Calculated properties

NaGe3P3 in No. 26, neutral V_P center (site 3 of 3), periodic cell with 28 atoms / DFT-PBE (remark: doubtful: the cell, or its vacuum, may be too small for this result) / theoretical largest energy gap near the Fermi level 0.837 eV / theoretical ε(lowest unoccupied) − ε(highest occupied) 0.082 eV; vs experimental value: undoped NaGe3P3 (Pmc21): optical gap = 2.06 eV (at an unstated temperature, by diffuse reflectance)
Hf4S5Se3 in Cm, sheet, 1 layer / MACE-MPA-0+D3(BJ) (machine-learned potential) / E_form -1.48 eV atom⁻¹
Bi2TeSSe in No. 6 / RPBE+D3 / E_form -0.33 eV atom⁻¹
(001)-oriented cubic PdSe2 surface, 6.2 Å thick film / DFT-PBE / specific surface energy 0.18 J m-2
(110)-oriented fluorite-type CuAl2 surface, 6.1 Å thick film / PBEsol+D3 / electron work function 4.55 eV
(10-10)-oriented NbTi2N3 surface in No. 164, 10.4 Å thick film / DFT (LDA) / electron work function 3.82 eV
(110)-oriented beta-cristobalite SiO2 surface in No. 122, 5.3 Å thick film / PBE0@PBE / VBM depth below vacuum 9.14 eV; vs experimental value: SiO2 (amorphous): ionisation energy = 9.4 eV
ordered Hf0.25Ti0.75O2 in No. 3, neutral V_Ti center (site 3 of 3), 24-atom host supercell, chemical potentials taken from the elemental phases / SCAN (remark: doubtful: it includes the strain energy of another functional's geometry) / defect formation enthalpy ΔHf 17.81 eV
(100)-oriented Rh2O3(II)-type Al2O3 surface, 3.5 Å thick film / DFT-PBE / theoretical electronic band gap 2.99 eV; vs experimental value: bulk Al2O3 (α, R-3c): band gap = 8.8 eV (300 K)
Ge7Sn in P3m1, Sb substituting for Ge (site 6 of 7), 1 in 28 / DFT-PBE (remark: doubtful) / substitutional energy 0.37 eV
Sb2Se2Te in R-3m, sheet, 3 layers / SevenNet-0+D3(BJ) (machine-learned potential) / energy of cleavage 0.52 J m-2
TiWC in P3m1, (11-20) surface, 7.5 Å film / PET-OMAD-S (machine-learned potential) / specific surface energy 3.57 J m-2
α-GeSe in No. 62, two-dimensional crystal, 3-layer / rev-vdW-DF2 / CBM depth below vacuum 3.84 eV; vs experimental value: GeSe (Pnma): electron affinity = 4.27 eV (ionisation energy less the band gap)
CuSrP in No. 194, Cd_Cu center, doped with 25% cadmium / DFT-r2SCAN / DOS near EF (about ±0.4 eV) 0.229 states/eV per atom
NbScP2Br2 in No. 6, two-dimensional crystal, 2-layer / HSE03 / theoretical electronic band gap 1.36 eV
TaSSe in No. 186 / vdW-DF-C09 / theoretical electronic band gap 0.00 eV; vs experimental value: TaSSe (phase not stated): band gap = 0 eV (a metal, no gap)
Ti4CN3 in No. 123, neutral V_N center (site 2 of 2), periodic cell with 32 atoms / DFT-PBEsol / average displacement of first-nearest-neighbor atoms away from the defect site 0.077 angstrom / maximum host-atom displacement 0.083 angstrom
(100)-oriented AlB2N3 surface in No. 119, 6.8 Å thick film / DFT-PBEsol / CBM depth below vacuum 4.01 eV
(11-20)-oriented Zn2HgCdS4 surface in No. 156, 10.0 Å thick film / DFT-PBE / specific surface energy 0.22 J m-2
BP in No. 194, two-dimensional crystal, number of layers: 1 / DFT (LDA) / CBM depth below vacuum 4.46 eV
W2SSe2Te in No. 8, two-dimensional crystal, 2-layer / DFT (LDA) (remark: doubtful) / VBM depth below vacuum 4.39 eV
MgZnO2 in Cm, neutral O vacancy (site 5 of 6), 24-atom cell, from the pure elements / DFT-PBEsol / defect formation enthalpy ΔHf 4.37 eV
(10-10)-oriented L11 CuNi surface, 4.4 Å thick film / MEAM (force field) / specific surface energy 1.58 J m-2
ZrSSe in No. 156, two-dimensional crystal, number of layers: 1 / rev-vdW-DF2 / E_form -1.46 eV atom⁻¹
ordered ZnS0.5Te0.5 in No. 160 / DFT-PBEsol / E_form -0.53 eV atom⁻¹
(10-10)-oriented ZrN surface in No. 194, 5.5 Å thick film / DFT-PBE / electron work function 2.67 eV; vs experimental value: ZrN (Fm-3m): work function = 3.9 eV
HfTiO4 in P21, Nb substituting for Ti, 12.5% Nb / PW91 / theoretical largest energy gap near the Fermi level 2.655 eV / theoretical ε(lowest unoccupied) − ε(highest occupied) 0.000 eV; vs experimental value: HfTiO4 (orthorhombic, Pbcn): optical gap = 3.42 eV (film, as deposited, indirect allowed transition, XPS Hf:Ti 0.48:0.52, optical absorption)
In6Se5S in Cm / PET-OMat-S+D3(BJ) (machine-learned potential) / volume 28.8 Å³ per atom
GaCsS2-mC16 in No. 15 / PET-OMat-S (machine-learned potential) / volume 33.1 Å³ per atom; vs experimental value: volume = 30.83 Å³/atom (diffraction)
Si3C in No. 44, B_Si center (site 1 of 3), doped with 3.33% boron / DFT-r2SCAN / DOS near EF (about ±0.4 eV) 0.090 states/eV per atom
AuLiI4 in No. 14, neutral Li_Au center, periodic cell with 24 atoms / HSE06@PBE / theoretical largest energy gap near the Fermi level 2.018 eV / theoretical ε(lowest unoccupied) − ε(highest occupied) 1.101 eV
wurtzite MgTe in No. 186, neutral V_Mg center, supercell of 36 atoms, under tellurium-rich conditions / MACE-MPA-0 (machine-learned potential) / defect formation enthalpy ΔHf 0.30 eV